compound & space group & system & functional & cell volume per atom [Å³/atom] & experimental value \\
\hline
In3AlAs3Bi & R3m & - & MS0 & 29.3 & - \\
MoTa$_{2}$ & No. 12 & - & DFT-r2SCAN & 17.1 & - \\
InO$_{6}$Sr$_{2}$Ta & No. 225 & - & DFT-HSE06 & 13.6 & volume 13.84 Å³/atom (diffraction) \\
CaCoFePSi & No. 44 & - & rev-vdW-DF2 & 14.4 & - \\
Br$_{2}$Pt & No. 14 & - & DFT-r2SCAN & 28.9 & - \\
ordered Mg$_{0.75}$Hg$_{0.25}$O & No. 187 & - & DFT-r2SCAN & 13.0 & - \\
AlCoRu & No. 63 & +1.6% biaxial strain parallel to (001) & DFT-HSE06 & 13.6 & - \\
AgAlGa$_{2}$La & No. 119 & - & r²SCAN+D3(BJ) & 20.1 & - \\
Mn$_{2}$PdV$_{3}$ & No. 123 & - & HISS & 12.3 & - \\
CdGeNa$_{2}$SSe$_{3}$ & No. 8 & - & DFT-r2SCAN & 23.7 & - \\
Cu6InSb & P-6m2 & - & DFT-PBEsol & 13.9 & - \\
Ni2PbO4 & Fd-3m & - & r²SCAN+rVV10 & 11.6 & - \\
CaThIBr5 & P1 & - & r²SCAN+D3(BJ) & 37.4 & - \\
AgCu$_{7}$ & No. 225 & - & PET-OMat-S (machine-learned potential) & 12.6 & - \\
CaIn2O4 & Cmcm & +0.5% biaxial strain in the (100) plane & DFT-PBEsol & 12.7 & - \\
GaAl2As3 & C2221 & - & GFN1-xTB (tight binding) & 22.4 & - \\